First-principles data

* scandium cobalt silicide (ScCo₄Si₂) (#136): DFT (r2SCAN) magnetization M 0.80 μB per atom
* V₃Re intermetallic (#223): DFT-PBE magnetization M 0.00 μB per atom
* Mn₃Zn₂ intermetallic (#63): DFT (r2SCAN) magnetization M 0.00 μB per atom
* MgAg₂Zn intermetallic (#225): DFT (r2SCAN) magnetization M 0.00 μB per atom
* mercury vanadium chloride (HgVCl₃) (#194): r²SCAN+U magnetization M 0.00 μB per atom
* manganese rhodium iridium silicide (MnRhIr₂Si₂) (#31): DFT (r2SCAN) magnetization M 0.69 μB per atom
* cesium potassium sulfide (CsKS₃) (#62): r²SCAN+rVV10 magnetization M 0.00 μB per atom
* Pa3HfS4 (Pm-3m): DFT (r2SCAN) magnetization M 0.00 μB per atom
* B8O11Cl2 (Cmc21): r²SCAN+rVV10 magnetization M 0.00 μB per atom
* Cr₂H₃(NH₂)₃ (#160): r²SCAN+rVV10 magnetization M 0.00 μB per atom
* Na2MnSiO4 (Pc): DFT (r2SCAN) magnetization M 0.00 μB per atom
* KVO3 (Pbcm): DFT-PBE magnetization M 0.00 μB per atom
* Li₃NiOF₃ (#123): hybrid DFT (HSE06) magnetization M 0.00 μB per atom
* TlBaO₂Br (#63): hybrid DFT (HSE06) magnetization M 0.00 μB per atom
* Li₉CuO₂(O₂)₄ (#12): DFT-PBE magnetization M 0.00 μB per atom
* Cs₂Nb₂O₃N₂ (#12): DFT (r2SCAN) magnetization M 0.00 μB per atom
* AgCrSe2 (P63mc): DFT (r2SCAN) (remark: the magnetic order is undecided) magnetization M 0.75 μB per atom; vs experiment: AgCrSe2 (hexagonal delafossite-type, polar R3m): saturation moment per atom 0.7 μB (single crystal, in a saturating field, pulsed-field magnetization)
* Ca5Sb2Te3Cl10 (P-3m1): r²SCAN+rVV10 magnetization M 0.00 μB per atom
* FePdF5 (P-1): r²SCAN+U magnetization M 0.43 μB per atom
* Ba₃Au intermetallic (#151): DFT (r2SCAN) magnetization M 0.00 μB per atom
* tysonite LaF₃ (#165): DFT (r2SCAN) magnetization M 0.00 μB per atom
* strontium platinum antimonide (SrPtSb) (#194): DFT (r2SCAN) magnetization M 0.00 μB per atom
* MoTcCl7 (P1): r²SCAN+rVV10 magnetization M 0.00 μB per atom
* LuScCuZn intermetallic (#129): DFT-PBEsol magnetization M 0.00 μB per atom